First-principles data

Compound & Space group & Case & experiment & Theory & Result \\
\hline
NaSnAs & P6_3mc & - & - & DFT-PBEsol & shear modulus (Hill average) 17.54 GPa; Young's modulus (Hill average) 43.88 GPa; elastic constant C11 69.38 GPa; elastic constant C12 17.58 GPa; elastic constant C13 16.75 GPa \\
lanthanum sulfide chloride (LaSCl) & P4/nmm & - & - & HSE06@PBE & calculated smallest direct gap 4.603 eV \\
yttrium hexaboride (YB6) & Pm-3m & at a pressure of 10 GPa & YB6 (hexaboride, Pm-3m) at ambient pressure: electron–phonon coupling constant 0.9 (single crystal, tunnelling, tunneling spectroscopy) & DFT-PBEsol & electron-phonon coupling constant λ 0.810; electrons' mean free path at 300 K 4.972 nm \\
BeTaSi & P6_3/mmc & - & - & DFT (LDA) & elastic constant C33 332.8 GPa; elastic constant C44 144.5 GPa; Poisson's ratio (Hill average) 0.232; longitudinal speed of sound in a polycrystal 6.179 km/s; transverse speed of sound in a polycrystal 3.648 km/s; elastic Debye temperature 520.7 K \\